| Formula | Space group | System | experimental value | Functional | Remark | Result |
|---|---|---|---|---|---|---|
| iron cobalt silicide (Fe₃Co₃Si₂) | #160 | (0001)-plane biaxial strain: -1% | - | MACE-MPA-0 (machine-learned potential) | - | atomic volume 10.9 A^3/atom |
| Sn4Ge2Se3Te3 | P2/m | - | - | DFT (LDA) | - | computed bandgap energy 0.00 eV |
| rock-salt BaS | - | - | a = 6.386 Å (powder, XRD), density = 4.3 g/cm³ (cubic, 293 K) | DFT (PBE) | - | unit-cell parameter a 6.443 Å; density ρ 4.206 g/cm3; average distance from each atom to its closest neighbor 3.222 Å; min. NN distance for Ba 3.222 Å |
| tungsten molybdenum oxide (WMoO₄) | #65 | - | - | DFT (PBE) | - | electronic DOS in a window of about ±0.2 eV centered on the Fermi energy 0.311 states/eV per atom |
| KTaO3 | Pm-3m | +1.6% biaxial strain in the (001) plane, other dimensions held | unstrained KTaO3 (Pm-3m): smallest direct gap = 4.35 eV (single crystal, spectroscopic ellipsometry) | PBE0@PBE | - | computed smallest direct gap 5.106 eV |
| Cu2TlSe2 | I4/mmm | +1.5% uniaxial strain along [100] | unstrained Cu2TlSe2 (I4/mmm): c = 14.03 Å (single crystal, single-crystal X-ray diffraction) | DFT (r2SCAN) | - | c 14.23 Å; density ρ 7.587 g/cm3; average distance from each atom to its closest neighbor 2.644 Å; shortest Se nearest-neighbour distance 2.447 Å; maximum distance from Se to its first-shell neighbors 2.458 Å; average transverse strain -0.426 % |
| chromium titanium nitride (Cr₃TiN) | #166 | - | - | MACE-MPA-0 (machine-learned potential) | doubtful | shear modulus (VRH average) 55.19 GPa; Hill-averaged Young's modulus 152.3 GPa; highest Gamma-point phonon wavenumber of the calculated cell 605.0 cm⁻¹; VRH Poisson's ratio 0.380; aggregate compressional wave velocity VP 6.706 km/s; aggregate shear-wave velocity VS 2.954 km/s |
| intermetallic PdAu | #166 | (0001)-plane biaxial strain: +2.25% | - | revPBE | - | atomic volume 17.4 A^3/atom |
| Al4HfZrC5 | R3m | - | - | rSCAN | doubtful: it includes the strain energy of another functional's geometry | enthalpy of formation -0.60 eV/atom |
| tetragonal PbO | - | - | smallest direct gap = 2.84 eV (300 K, optical absorption) | DFT (LDA) | - | computed smallest direct gap 2.111 eV |
| Zn₂SbBr | #160 | - | - | PBE+D3(BJ) | without LO-TO splitting | highest phonon wavenumber at q = 0 (without LO–TO splitting) 224 cm⁻¹ |
| cesium oxide (CsO) | #71 | +2% biaxial (100) strain at constant perpendicular cell length | - | vdW-DF-C09 | - | energy difference ΔE with respect to the unstrained lattice 4.747 meV per atom; mean in-plane stress (negative in compression) 1.488 GPa |